{"formula": "RbNaMg2F6", "sg": "P4/mmm", "xc": "PET-MAD-S 1.6 (machine-learned potential)", "incompressibility [GPa]": 79}
{"formula": "α-NiS", "sg": "P63/mmc", "expt.": "volume = 13.60 Å³/atom (diffraction)", "xc": "PBEsol", "atomic volume [Å3/atom]": 12.8}
{"formula": "MnHfNb2O8", "sg": "P2", "xc": "r²SCAN", "net magnetization [μB/atom]": 0.00}
{"formula": "GeSi3O8", "sg": "C2/m", "case": "ε_biax = +1% in the (100) plane, all other strains zero", "xc": "HSE06@PBE", "calculated band gap [eV]": 5.60}
{"formula": "Sr2TiNbO6", "sg": "P4/mmm", "case": "-1% biaxial strain in the (001) plane", "xc": "RPBE", "strain-induced change in total energy [meV/atom]": 3.016, "mean biaxial stress (tension positive) [GPa]": -3.704}
{"formula": "HfTaS2Te2", "case": "isolated sheet", "xc": "r²SCAN", "density of states within about 0.2 eV of the Fermi energy [states/eV per atom]": 0.485}
{"formula": "PbMnS3", "sg": "P6_3mc", "xc": "MACE-MPA-0 (machine-learned potential)", "remark": "without LO-TO splitting", "highest optical phonon frequency at Γ [cm⁻¹]": 312}
{"formula": "AgTaO3", "sg": "R-3c", "case": "+4.5% uniaxial strain along [1-100], other dimensions held", "xc": "PBEsol", "remark": "doubtful", "mh* (harmonic average over directions) [m0]": 1.277}
{"formula": "Mg2TlGa", "sg": "F-43m", "xc": "PBE", "formation enthalpy [eV atom⁻¹]": 0.05}
{"formula": "HfZrTi2N4", "sg": "Pmmm", "case": "ε_biax = -0.8% in the (010) plane", "xc": "PW91", "density of states within about 0.2 eV of the Fermi energy [states/eV per atom]": 0.409}
{"formula": "ZrNbSe2Te2", "case": "isolated sheet", "xc": "LDA", "average nearest-neighbor distance [Å]": 2.660, "thickness between the outermost atoms [Å]": 3.481, "lattice constant a [Å]": 3.624, "length of lattice vector b [Å]": 6.290, "average Nb-site bond length (6 nearest neighbors) [Å]": 2.690}
{"formula": "SrNbO3", "sg": "I4/mcm", "case": "at 2.5 GPa", "xc": "PBEsol", "calculated band gap [eV]": 0.00}
{"formula": "Hf3NbO8", "sg": "Amm2", "xc": "MACE-MPA-0 (machine-learned potential)", "atomic volume [Å3/atom]": 11.2}
{"formula": "PbSiCSn", "sg": "P3m1", "xc": "PET-OMat-S (machine-learned potential)", "remark": "without LO-TO splitting", "highest optical phonon frequency at Γ [cm⁻¹]": 759}
{"formula": "Nb2Mo5", "sg": "Fmmm", "case": "-2% uniaxial strain along [100]", "xc": "PBE", "calculated band gap [eV]": 0.00}
{"formula": "Ba2TiPbO6", "sg": "Fm-3m", "xc": "MACE-MPA-0+D3(BJ) (machine-learned potential)", "lowest optical phonon frequency at Γ (imaginary shown as negative) [cm⁻¹]": 46.32}